Simulation summary

Calculations on Li6KAsSe2 [P4/nmm] with HSE06 yield a theoretical minimum direct band gap of 2.74 eV. Calculations on ordered BaTa2Se2.5S1.5 [Cm] with PET-MAD, harmonic, on a structure that the potential relaxed and DFT didn't yield a MLIP-predicted lowest ω_opt(Γ) (< 0 if imaginary) of 50 cm⁻¹, a highest Γ-point phonon frequency without LO-TO splitting (machine-learning potential) of 366 cm⁻¹, a MLIP-predicted frequency of the softest cell-doubling mode (negative for an unstable mode) of 20 cm⁻¹, a most negative phonon frequency (MLIP, 0 if no imaginary modes) of 0 cm⁻¹, a highest phonon wavenumber calculated with a machine-learning force field of 366 cm⁻¹ and a mean phonon frequency ⟨ω⟩ (MLIP) of 175 cm⁻¹. With r2SCAN, we obtain for Mn2Al [I4/mmm] a mass per unit volume of 5.61 g/cm3, an atomization energy per atom of 3.54 eV atom⁻¹ and a Fermi-level density of states of 0.77 per eV per atom. With r2SCAN, we obtain for ReV6Ge [Pm-3] a G of 91 GPa and a modulus of elasticity in tension of 241 GPa. With r2SCAN, we obtain for TlNaCs2Br6 [Fm-3m] a cell volume per atom of 36.0 Å^3/atom. With r2SCAN, we obtain for Fe4O3H3Cl5 [P1] a cell volume per atom of 15.4 Å^3/atom. Calculations on MnBaO2 [I-42d] with r2SCAN+U yield a max. atomic moment of 3.98 μ_B, a magnetisation μ0M of 0.00 T and an energy change from FM to the most stable non-FM ordering of -60 meV per magnetic atom. Calculations on Ta2VC2 [R3m] with r2SCAN yield a total magnetic moment per atom of 0.00 μB per atom. Calculations on w-BN with HSE06 yield a theoretical electronic band gap of 6.52 eV. When BN (phase not stated) is measured, the band gap is 6.0 eV. Calculations on Cu2ZnB2S5 [P1] with HSE06 yield a total magnetic moment per atom of 0.00 μB per atom. Calculations on Y3CoNi2Ga3 [P-62m] (no spin) with r2SCAN yield a theoretical electronic band gap of 0.00 eV. Calculations on ZnBaOS [Cmcm] with PBE yield a total magnetic moment per atom of 0.00 μB per atom. Calculations on MnP9F2 [P-3m1] with r2SCAN+rVV10 yield a mass per unit volume of 2.67 g/cm3, a formation energy ΔEcp relative to the most competing phases of 61 meV atom⁻¹ and an atomization energy per atom of 3.76 eV atom⁻¹. Calculations on RuCuLa2O6 [P2_1/c] with r2SCAN yield a max. atomic moment of 1.27 μ_B, a magnetisation μ0M of 0.28 T, a modulus of the electron spin polarization P(EF) of 100 % and an energy change from FM to the most stable non-FM ordering of 15 meV per magnetic atom. With r2SCAN, we obtain for Nb2NiOs5 [Pmmn] a total magnetic moment per atom of 0.00 μB per atom. Calculations on Cr3KO8 [C2/m] with r2SCAN yield a cell volume per atom of 14.8 Å^3/atom. In the lab, it shows a volume of 14.89 Å³/atom (diffraction). Calculations on Pt2Ni3Th [P6/mmm] with r2SCAN yield a mass per unit volume of 13.87 g/cm3, a formation energy ΔEcp relative to the most competing phases of 58 meV atom⁻¹, an atomization energy per atom of 5.83 eV atom⁻¹ and a Fermi-level density of states of 0.67 per eV per atom. Calculations on FeBaN [P4/nmm] with r2SCAN+rVV10 yield a total magnetic moment per atom of 0.00 μB per atom. With PBEsol+DMFT at 600 K with a fixed double counting, paramagnetic, we obtain for VTeSe [P2_1/m] (double counting: fixed, kelvin: 600) a paramagnetic DMFT band gap of 0.0 eV, a m*/m_DFT from DMFT of 2.3, a Sommerfeld coefficient γ per formula unit from DMFT of 20.5 mJ/(mol K²), a largest long-lived local moment along one axis in paramagnetic DMFT of 1.1 μ_B and a maximum DMFT instantaneous local moment √⟨m_z²⟩ of 2.10 μ_B. Calculations on Re4As6S3 [R3m] with HSE06 yield a theoretical electronic band gap of 0.17 eV. Calculations on FeTl3Cl5 [I422] with r2SCAN+U+rVV10 yield a mass per unit volume of 5.69 g/cm3 and a formation energy ΔEcp relative to the most competing phases of 27 meV atom⁻¹. Calculations on CoZr2H5 [I4cm] with PBE yield a bulk modulus B0 of 141 GPa. Calculations on In2Pt8B [P4/mmm] with r2SCAN yield a total magnetic moment per atom of 0.00 μB per atom. Calculations on Tm2Ba3S6 [R-3c] with DD-RSH-CAM (remark: 4f levels left out) yield a theoretical excess of the smallest direct bandgap over the fundamental bandgap at the DD-RSH-CAM level of 0.09 eV. Calculations on ReB2-type MnB2 [P6_3/mmc] with PBEsol yield a mass per unit volume of 5.62 g/cm3 and a Fermi-level density of states of 0.31 per eV per atom. In experiments on MnB2 (hexagonal, P6/mmm), the density is 5.3 g/cm³ (298 K). With r2SCANh, we obtain for cubic TaRbO3 a theoretical minimum direct band gap of 3.78 eV, a mass per unit volume of 8.02 g/cm3 and a formation energy ΔEcp relative to the most competing phases of 28 meV atom⁻¹. Calculations on MoCuKS4 [P4/nbm] with r2SCAN yield a total magnetic moment per atom of 0.00 μB per atom. Calculations on BiIrF6 [R-3] with HSE06 yield a theoretical minimum direct band gap of 3.33 eV. Calculations on As8S9Br2 [P1] with r2SCAN+D4 yield a theoretical minimum direct band gap of 1.80 eV. With r2SCAN, we obtain for LaAuSn [Pnma] a cell volume per atom of 25.9 Å^3/atom. Calculations on Ru2O5 [C2/c] with r2SCAN yield a current spin polarization along the optimal direction of 32 %, a maximum altermagnetic splitting ΔE_max of 0.37 eV, an average altermagnetic spin splitting of 0.087 eV and a stabilization energy of the best altermagnetic state over the best non-altermagnetic state of 1.3 meV per magnetic atom. With r2SCAN+U, we obtain for Hf2NiSrO6 [C2/m] a mass per unit volume of 6.54 g/cm3 and a formation energy ΔEcp relative to the most competing phases of 145 meV atom⁻¹.